Within r²SCAN linear response, Monte Carlo, NiTeO4 [P21/c] is found to have a Néel temperature from linear-response theory of 88 K.
TlPdF3 [Pm-3m] was studied in r²SCAN linear response, Monte Carlo, where its Néel temperature from linear-response theory equals 766 K.
SrCrO2 [P4/mmm] (transition: Néel) was studied in r²SCAN linear response, Monte Carlo, where its Néel temperature from linear-response theory equals 595 K.
Within r²SCAN linear response, Monte Carlo, SrLaCuCoO5 [Pmm2] is found to have a Néel temperature from linear-response theory of 593 K.
Fe3O2F5 [C2] (transition: Néel) was studied in r²SCAN linear response, Monte Carlo, where its Néel temperature from linear-response theory equals 609 K.
KFeS2 [P21/c] (transition: Néel) was studied in r²SCAN linear response, Monte Carlo, where its Néel temperature from linear-response theory equals 696 K. Measurements on KFeS2 (C2/c) find a Néel temperature of 250 K (single crystal, neutron diffraction).
Within r²SCAN linear response, Monte Carlo, cubic TlMnCl3 is found to have a Néel temperature from linear-response theory of 144 K. Experimentally, TlMnCl3 (phase not stated) has a Néel temperature of 120 K (magnetometry).
Within r²SCAN linear response, Monte Carlo, BaReO3 [Pm-3m] is found to have a Néel temperature from linear-response theory of 1125 K.
Sr3Re2O7 [I4/mmm] was studied in r²SCAN linear response, Monte Carlo, where its Néel temperature from linear-response theory equals 840 K.
Na2Ba2Ir2O9 [P-3m1] (transition: Néel) was studied in r²SCAN linear response, Monte Carlo, where its Néel temperature from linear-response theory equals 192 K.
Within r²SCAN linear response, Monte Carlo, BaFe2Se4 [I4/m] is found to have a Néel temperature from linear-response theory of 401 K.
KLaCo2O5 [P4/mmm] was studied in r²SCAN linear response, Monte Carlo, where its Néel temperature from linear-response theory equals 777 K.
Within r²SCAN linear response, Monte Carlo, KFe4AsTe3 [Amm2] is found to have a Néel temperature from linear-response theory of 656 K.
Within r²SCAN+U linear response, Monte Carlo, RbCoO2 [I-42d] (transition: Néel) is found to have a Néel temperature from linear-response theory of 716 K.
Within r²SCAN linear response, Monte Carlo, T-phase BiFeO3 is found to have a Néel temperature from linear-response theory of 409 K. Measurements on BiFeO3 (rhombohedrally distorted perovskite, R3c) find a Néel temperature of 645 K.
Sr2VH2O2 [I4/mmm] was studied in r²SCAN linear response, Monte Carlo, where its Néel temperature from linear-response theory equals 245 K.
Within r²SCAN linear response, Monte Carlo, güggenite (Cu2MgO3) is found to have a Néel temperature from linear-response theory of 184 K. Experimentally, it has a Néel temperature of 95 K.
Within r²SCAN linear response, Monte Carlo, K3Fe2Te4F [Imm2] is found to have a Néel temperature from linear-response theory of 513 K.
Within r²SCAN linear response, Monte Carlo, α-Fe2O3 [R-3c] is found to have a Néel temperature from linear-response theory of 1041 K. As measured, it has a Néel temperature of 680 °C (α, approximate).
Within r²SCAN linear response, Monte Carlo, V2OTe2 [I4/mmm] is found to have a Néel temperature from linear-response theory of 530 K.
V2O3 [C2/c] was studied in r²SCAN linear response, Monte Carlo, where its Néel temperature from linear-response theory equals 278 K. As measured, it has a Néel temperature of 154 K (roughly, on cooling, against 170 K on warming, by neutron diffraction, on a powder and single crystals).
Pb2VTcO6 [C2/m] was studied in r²SCAN linear response, Monte Carlo, where its Néel temperature from linear-response theory equals 435 K.
Within PBE+U linear response, Monte Carlo, HeCoF3 [I4/mcm] (transition: Néel) is found to have a Néel temperature from linear-response theory of 521 K.
Within r²SCAN linear response, Monte Carlo, K2Fe4O7 [P-31m] is found to have a Néel temperature from linear-response theory of 938 K.